Computed values

DFT-PBE run on PbCd3Se2Te2 [Pm] finished: unit cell dimension a = 7.827 Å, unit cell dimension b = 4.600 Å, c = 15.79 Å, theoretical density = 5.634 g cm⁻³, average nearest-neighbour interatomic distance = 2.771 Å, β (conventional cell) = 96.75 deg
revPBE run on AgHg2N [P4/mmm, no. 123] finished: DOS at the Fermi level = 0.364 states/eV per atom, mean Fermi speed = 6.667 10⁵ m/s
DFT (LDA) run on ZrTi9Ge6 [Amm2], at 9 GPa finished: calculated band gap = 0.00 eV
LDA (VWN) run on Zn2PCl [P3m1, no. 156], +2% equibiaxial strain in (0001) finished: calculated band gap = 0.00 eV
PBE+D3(BJ) run on RuSe2 [Pa-3] finished: cell volume per atom = 17.4 Å³/atom [experiment: volume = 17.42 Å³/atom (diffraction)]
DFT-PBEsol run on CdAg2Sn [F-43m] (remark: doubtful) finished: density of states within about 0.2 eV of the Fermi energy = 0.352 states/eV per atom
HSE06@PBE run on Cs2TeBr3I3 [R3m] finished: calculated band gap = 2.16 eV
PET-OMat-S (machine-learned potential) run on SrSbFeMnO6 [R3, no. 146] finished: cell volume per atom = 12.2 Å³/atom
rev-vdW-DF2 run on ZrSnCl6 [P-31m, no. 162] finished: calculated band gap = 2.35 eV
DFT-r2SCAN run on ordered Hf0.5Zr0.5O2 [I-4m2, no. 119] finished: theoretical density = 6.550 g cm⁻³, average nearest-neighbour interatomic distance = 2.062 Å
DFT-r2SCAN run on PbPt2O3 [Cmmm, no. 65], same cell size and shape as PbPd2O3 finished: calculated band gap = 0.00 eV
DFT-PBE run on CoAl [P-6m2] finished: theoretical density = 5.801 g cm⁻³, average nearest-neighbour interatomic distance = 2.467 Å, unit cell dimension a = 2.737 Å, c = 3.789 Å, mean bond length between the Al site and its 12 nearest neighbours = 2.602 Å [experiment: CoAl (cubic, Pm-3m): density = 6.04 g/cm³ (theoretical density)]